{"compound": "La4Bi2O (lanthanum bismuth oxide)", "space_group": "I4/mmm, No. 139", "method": "r2SCAN+rVV10", "cell volume per atom [Å³ per atom]": 30}
{"compound": "Ni5SnAs2", "space_group": "I4/mmm", "method": "r2SCAN+rVV10", "formation enthalpy [eV atom⁻¹]": -0.1}
{"compound": "RbPd4S2", "space_group": "Cmmm", "method": "r2SCAN", "modulus of rigidity (G) [GPa]": 20, "Young's modulus [GPa]": 54}
{"compound": "defect chalcopyrite zinc indium telluride", "method": "r2SCAN+rVV10", "electron effective mass for density of states calculations [m₀]": 0.15, "DOS effective mass m_d* for holes [m₀]": 1.29, "closest approach in energy of the next band to the lowest conduction band in the vicinity of the CBM [eV]": 0.31, "smallest principal value of the conduction-band effective mass tensor [m₀]": 0.14, "electron effective mass in the heaviest direction [m₀]": 0.21, "energy separation between the CBM and the opposite-spin conduction band edge [eV]": 0.00}
{"compound": "Y2ScTe4 (yttrium scandium telluride)", "space_group": "C2/m, No. 12", "method": "r2SCAN", "formation enthalpy [eV atom⁻¹]": -1.6}
{"compound": "NiAs-type scandium monotelluride", "space_group": "P6_3/mmc, No. 194", "method": "r2SCAN", "magnetization M [μ_B/atom]": 0.0}
{"compound": "Nd3Ta2N6 (neodymium tantalum nitride)", "space_group": "I4/mmm, No. 139", "system": "nonmagnetic calculation", "method": "r2SCAN", "cell volume per atom [Å³ per atom]": 15}
{"compound": "Hf8C4N3", "space_group": "C2/m, No. 12", "method": "r2SCAN", "cell volume per atom [Å³ per atom]": 13}
{"compound": "K2NaInP2", "space_group": "Ibam", "method": "HSE06", "computed smallest direct gap [eV]": 1.81, "computed SOC-corrected band gap [eV]": 1.80, "calculated density [g/cc]": 2.80, "energy relative to the most stable decomposition products [meV per atom]": -48, "experiment": "K2NaInP2 (phase not stated): density 2.813 g/cm³ (orthorhombic, X-ray density)"}
{"compound": "Y3Co3Ga8", "space_group": "Immm", "system": "(011) surface", "method": "r2SCAN", "surface energy γ [J/m²]": 1.3}
{"compound": "SrNi2P2O8", "space_group": "P-1, No. 2", "method": "r2SCAN+U", "cell volume per atom [Å³ per atom]": 12, "experiment": "volume 11.50 Å³/atom (diffraction)"}
{"compound": "CuCo2P2O8", "space_group": "P-1, No. 2", "system": "temperature: 300", "method": "Boltzmann equation in PET-OMat, on a structure that the potential relaxed and DFT didn't", "remark": "without scattering by spins", "b-axis lattice thermal conductivity at 300 K (machine-learned interatomic potential, phonon BTE) [W m⁻¹ K⁻¹]": 7.03, "lattice thermal conductivity along the c axis at 300 K (BTE, MLIP) [W m⁻¹ K⁻¹]": 4.91}
{"compound": "Pd5B (palladium boride)", "space_group": "P2_1/c, No. 14", "system": "(100) facet", "method": "r2SCAN", "surface energy γ [J/m²]": 1.7}
{"compound": "Li2CdO2 (lithium cadmium oxide)", "space_group": "P-3m1, No. 164", "method": "AMSET without the carriers' screening of phonons (r2SCAN's bands fitted to HSE06's, with spin-orbit coupling)", "Fröhlich scattering fraction for electrons in the impurity-free crystal at 900 K [%]": 99, "ratio of the maximum n-type power factor along the best axis to the worst-axis power factor at the same carrier concentration (AMSET, 900 K)": 1.1, "maximum n-type power factor along the best axis at 900 K (AMSET) [μW/(cm K²)]": 2.4, "electrical conductivity σ calculated with AMSET for 10¹⁹ cm⁻³ electron doping at 900 K [S/cm]": 13, "electron mobility at n = 10¹⁹ cm⁻³ and 900 K (AMSET) [cm² V⁻¹ s⁻¹]": 8}
{"compound": "intermetallic SmZn2 (031)", "space_group": "Imma, No. 74", "method": "r2SCAN", "surface energy γ [J/m²]": 1.2}
{"compound": "NiNaIO6", "space_group": "P312, No. 149", "method": "r2SCAN+U", "modulus of rigidity (G) [GPa]": 41, "Young's modulus [GPa]": 102}
{"compound": "Pd2As (palladium arsenide)", "space_group": "P-62m, No. 189", "method": "r2SCAN", "modulus of rigidity (G) [GPa]": 16, "Young's modulus [GPa]": 45}
{"compound": "Er5Ni3Al3Ge4 (erbium nickel aluminum germanide)", "space_group": "Pmmn, No. 59", "method": "r2SCAN, for the best-conducting or the mean polarisation", "remark": "above a zero of ε1 at 0.41 eV that is too damped to count", "energy ħω_pl of the lowest plasma resonance (highest-conductivity or mean polarisation) [eV]": 15.98}
{"compound": "Ag2SrGeS4", "space_group": "I-42m, No. 121", "method": "HSE06", "computed smallest direct gap [eV]": 1.99, "calculated density [g/cc]": 4.60, "energy relative to the most stable decomposition products [meV per atom]": -18, "experiment": "density 4.688 g/cm³ (tetragonal, calculated from X-ray cell)"}
{"compound": "stannite Cu2ZnGeS4", "space_group": "I-42m", "method": "Boltzmann equation in r2SCAN", "wave-like tunneling fraction of the lattice thermal conductivity at 300 K from the Boltzmann transport equation with r2SCAN [%]": 1.78, "anisotropy factor κ_lat(max)/κ_lat(min) at T = 300 K from the BTE with the r2SCAN meta-GGA": 1.15, "smallest principal value of the lattice thermal conductivity tensor at 300 K from the Boltzmann transport equation with r²SCAN [W m⁻¹ K⁻¹]": 8.39, "mode-averaged phonon linewidth normalized by frequency at 300 K with the r2SCAN meta-GGA [%]": 2.4, "isotropic average of the lattice thermal conductivity tensor at 300 K (Boltzmann transport, r2SCAN meta-GGA) [W m⁻¹ K⁻¹]": 9.20}
{"compound": "MgCo2O4 (magnesium cobaltite)", "space_group": "Fd-3m, No. 227", "system": "temperature: 300", "method": "Boltzmann equation in PET-MAD, on a structure that the potential relaxed and DFT didn't", "average κ_L at 300 K (MLIP, BTE) [W m⁻¹ K⁻¹]": 73.68, "largest principal value of the lattice thermal conductivity tensor at 300 K (machine learning interatomic potential, phonon BTE) [W m⁻¹ K⁻¹]": 73.68, "lattice thermal conductivity along the least conductive direction at 300 K (BTE, machine-learned potential) [W m⁻¹ K⁻¹]": 73.68, "highest-to-lowest directional ratio of lattice thermal conductivity κ_l at 300 K obtained by solving the BTE with a machine learning potential (MLP)": 1.00, "κ_L,avg (300 K, isotopically pure, BTE, MLIP) [W m⁻¹ K⁻¹]": 74.56, "average phonon linewidth-to-frequency ratio at 300 K from the Boltzmann transport equation with a machine-learned interatomic potential [%]": 0.39}
{"compound": "Fe5Al6", "space_group": "Immm", "method": "r2SCAN+rVV10", "calculated density [g/cc]": 5.05, "energy relative to the most stable decomposition products [meV per atom]": 48, "cohesion energy [eV atom⁻¹]": 4.47, "DOS at E_F [per eV per atom]": 0.40}
{"compound": "SnSe (tin selenide)", "space_group": "R3m, No. 160", "method": "r2SCAN+rVV10", "magnetization M [μ_B/atom]": 0.0}
{"compound": "tetragonal cesium azide", "method": "r2SCANh", "cell volume per atom [Å³ per atom]": 22}